First-principles data

- Zn$_3$Au$_3$GaSb in R3m, no. 160: PBE density 10.74 g/cm³, average nearest-neighbour interatomic distance 2.678 Å, a 4.319 Å, c-axis length 28.09 Å, average first-shell bond length around the Zn site 2.990 Å
- Mn$_2$FeCo in Immm, no. 71: PBEsol (remark: doubtful) net spin moment 1.6 μB per atom
- InGaY2N4 in Pm: r2SCAN average Y-site bond length (4 nearest neighbors) 2.226 Å
- W2ReO9 in P-3m1, +2.4% biaxial strain in the (0001) plane: PBEsol electronic DOS in a window of about ±0.4 eV centered on the Fermi energy 0.144 states/eV per atom, E$_{strained}$ − E$_{unstrained}$ 14.02 meV atom⁻¹, average in-plane normal stress (+ tensile, − compressive) 6.985 GPa
- Co$_2$PtPd in Pmmm, no. 47: PBEsol electronic DOS in a window of about ±0.2 eV centered on the Fermi energy 1.162 states/eV per atom, mean Fermi velocity ⟨v$_F$⟩ 3.123 10⁵ m/s, spin polarization P close to the Fermi level -67.90 %, highest spin magnetic moment among all atomic sites 1.836 μB, isotropically averaged Drude plasma energy 6.528 eV, orientationally averaged ρλ figure of merit 6.377 10⁻¹⁶ Ω m²
- NaLiTa$_2$S$_6$ in R3, no. 146: HSE06@PBE theoretical lowest direct bandgap 1.934 eV
- awaruite (Ni$_3$Fe): PBE net spin moment 1.2 μB per atom; vs measured: saturation moment per atom 1.183 μB (magnetic induction)
- CuHFCl in R3m, -1% biaxial strain in the (0001) plane: r2SCAN+D4 E$_{strained}$ − E$_{unstrained}$ 0.964 meV atom⁻¹, average in-plane normal stress (+ tensile, − compressive) -0.917 GPa
- In$_4$Se$_3$S in P3m1, no. 156, P3m1 configuration, 17% heteroatomic pairs: PET-MAD-S 1.6+D3(BJ) (machine-learned potential) average volume per atom 28 Å3/atom
- lanthanum oxyselenide (La$_2$O$_2$Se) in P$\bar{3}$m1, no. 164: PBE average volume per atom 21 Å3/atom; vs measured: volume 20.44 Å³/atom (diffraction)
- YGaP$_2$ in P$\bar{4}$m2, no. 115: r2SCAN average volume per atom 26 Å3/atom
- Tb5Fe4Sb4 in R3m: PBE average volume per atom 23 Å3/atom
- SrPbZr$_2$O$_6$ in Pmm2, no. 25: PBEsol (remark: doubtful) CBM effective mass 1.29 m₀
- Ge$_5$Si$_9$ in R3m, no. 160, ε_[0001] = +0.75%, uniaxial: LDA average volume per atom 21 Å3/atom
- Cd2NF in P-3m1, on the lattice of Ca2NF: LDA theoretical band gap 0.0 eV; vs measured: unstrained Cd2NF (alloy, Fm-3m): optical gap 2.48 eV (298 K, UV-vis diffuse reflectance)
- chromium disulfide (CrS$_2$), 2D form: HSE06 highest spin magnetic moment among all atomic sites 2.835 μB